First-principles data

hexagonal close-packed rhenium, -1.2% biaxial strain in the (0001) plane by r²SCAN -> volume per atom 14.4 Å^3/atom; vs measured: unstrained Re (P63/mmc): volume = 14.71 Å³/atom (diffraction)